Q: What does DFT (PBEsol) give for ordered CdS0.75Se0.25 in P3m1?
A: The cell parameter a is 4.176 Å and the unit-cell edge length c is 13.61 Å.

Task: estimate the DFT (PBEsol) result for Bi substituting for Sn in rock-salt SnSe in Fm-3m (12.5% Bi).
Answer: cell parameter a 5.967 Å, mean distance between the dopant and its 6 nearest neighbours 2.992 Å and relative variation of the volume per atom 0.780 %

Q: What does r2SCAN meta-GGA give for spinel cadmium gallate?
A: The cell parameter a is 8.614 Å.
As measured, it has a = 8.605 Å (spinel).

Task: estimate the DFT (PBE) result for N substituting for O (4-fold site) in InAl3O6 in R3 (4.17% N).
Answer: cell parameter a 5.018 Å, unit-cell edge length c 13.49 Å, mean distance between the dopant and its 4 nearest neighbours 2.026 Å and relative variation of the volume per atom 0.591 %

Q: What does r2SCAN meta-GGA give for Co on the Fe site in tetragonal diiron boride in I4/mcm (1-in-16 replacement)?
A: The cell parameter a is 5.088 Å, the unit-cell edge length c is 4.220 Å, the mean distance between the dopant and its 15 nearest neighbours is 2.496 Å and the relative variation of the volume per atom is -0.485 %.

Task: estimate the DFT (PBE) result for zinc-blende AlAs in F-43m.
Answer: cell parameter a 5.733 Å, crystallographic density Dx 3.593 g/cm^3, average nearest-neighbor distance ⟨dNN⟩ 2.482 Å and avg. distance from Al to its 4 NNs 2.482 Å
Measurements on it find a = 5.661 Å (zincblende, 298 K) and a density of 3.76 g/cm³ (cubic, 300 K).

Task: estimate the DFT (PBEsol) result for N on the C site (site 2 of 5) in silicon carbide in P3m1 (1-in-20 replacement).
Answer: cell parameter a 3.076 Å, unit-cell edge length c 12.56 Å, mean distance between the dopant and its 4 nearest neighbours 1.914 Å and relative variation of the volume per atom -0.586 %

Task: estimate the r2SCAN meta-GGA result for Ti on the Nb site in niobium phosphide in I41md (1-in-18 replacement).
Answer: cell parameter a 3.334 Å, unit-cell edge length c 11.45 Å, mean distance between the dopant and its 6 nearest neighbours 2.525 Å and relative variation of the volume per atom -0.147 %

Task: estimate the DFT (PBE) result for CoNi3Si8 in Cmmm.
Answer: cell parameter a 7.662 Å, cell length b 10.80 Å and unit-cell edge length c 3.821 Å

Q: What does DFT (PBEsol) give for Cl on the N site (site 1 of 7) in ZrHf7CN7 in P1 (1-in-14 replacement)?
A: The cell parameter a is 3.166 Å, the cell length b is 5.480 Å, the unit-cell edge length c is 11.41 Å, the mean distance between the dopant and its 6 nearest neighbours is 2.455 Å and the relative variation of the volume per atom is 2.823 %.

Q: What does DFT (PBE) give for Ir2GeSi in P21?
A: The cell parameter a is 4.850 Å, the cell length b is 4.840 Å, the unit-cell edge length c is 4.857 Å, the crystallographic density Dx is 14.13 g/cm^3, the average nearest-neighbor distance ⟨dNN⟩ is 2.514 Å and the β (conventional cell) is 91.14 degrees.

Q: What does DFT (PBEsol) give for NiCoB2 in Amm2?
A: The cell parameter a is 2.975 Å, the cell length b is 2.873 Å, the unit-cell edge length c is 7.213 Å, the crystallographic density Dx is 7.501 g/cm^3, the average nearest-neighbor distance ⟨dNN⟩ is 1.932 Å and the closest atom–atom distance is 1.806 Å.

Task: estimate the DFT (PBE) result for ZrOs in Pm-3m.
Answer: cell parameter a 3.282 Å
In the lab, it shows a = 3.263 Å (diffraction).

Q: What does DFT (PBEsol) give for S on the P site in ordered AlP0.5As0.5 in R3m (+1.2% (0001) biaxial strain ({111} of the parent cubic lattice), 1 out of 7 replaced)?
A: The cell parameter a is 3.989 Å, the unit-cell edge length c is 19.07 Å, the mean distance between the dopant and its 4 nearest neighbours is 2.468 Å and the relative variation of the volume per atom is -0.633 %.

Task: estimate the DFT-LDA result for ordered Hf0.5Zr0.5N in P-3m1.
Answer: cell parameter a 3.124 Å and unit-cell edge length c 10.76 Å

Q: What does DFT (PBEsol) give for Cl on the S site in sulvanite copper niobium sulfide (25% Cl substitution)?
A: The cell parameter a is 5.436 Å, the mean distance between the dopant and its 4 nearest neighbours is 2.750 Å and the relative variation of the volume per atom is 0.761 %.

Task: estimate the DFT (PBE) result for C on the N site in MoTaN2 in P-3m1 (12.5% C substitution).
Answer: cell parameter a 2.909 Å, unit-cell edge length c 5.779 Å, mean distance between the dopant and its 6 nearest neighbours 2.198 Å and relative variation of the volume per atom 0.738 %

Q: What does DFT (PBE) give for HfZr2TiO8 in Cmm2?
A: The cell parameter a is 6.819 Å, the cell length b is 6.829 Å, the unit-cell edge length c is 6.373 Å, the crystallographic density Dx is 6.008 g/cm^3, the average nearest-neighbor distance ⟨dNN⟩ is 2.037 Å and the avg. distance from Zr to its 6 NNs is 2.105 Å.

Task: estimate the DFT (PBEsol) result for cubic strontium fluoride.
Answer: cell parameter a 5.764 Å, crystallographic density Dx 4.356 g/cm^3, average nearest-neighbor distance ⟨dNN⟩ 2.496 Å and closest atom–atom distance 2.496 Å
Experimentally, it has a = 5.792 Å (cubic) and a density of 4.24 g/cm³ (293 K).

Task: estimate the r2SCAN meta-GGA result for F substituting for O in anatase-type ZrO2 in I41/amd (12.5% F).
Answer: cell parameter a 4.088 Å, unit-cell edge length c 10.52 Å, mean distance between the dopant and its 3 nearest neighbours 2.236 Å and relative variation of the volume per atom 2.009 %

Q: What does PBE+D3(BJ) give for VWO4 in P-6m2?
A: The cell parameter a is 2.793 Å and the unit-cell edge length c is 9.788 Å.

Task: estimate the DFT (PBEsol) result for Ru on the Ta site (6-fold site) in Ta2TiMgO8 in P2 (1-in-4 replacement).
Answer: cell parameter a 4.618 Å, cell length b 5.626 Å, unit-cell edge length c 4.995 Å, mean distance between the dopant and its 6 nearest neighbours 1.950 Å and relative variation of the volume per atom -1.047 %

Task: estimate the DFT (PBEsol) result for ordered In0.4Ga0.4Al0.2As in R3m.
Answer: cell parameter a 4.124 Å and unit-cell edge length c 50.61 Å

Q: What does DFT (PBE) give for ordered Al0.5Ga1.5BP3 in Pm?
A: The cell parameter a is 6.422 Å, the cell length b is 3.637 Å, the unit-cell edge length c is 8.997 Å and the β (conventional cell) is 91.29 degrees.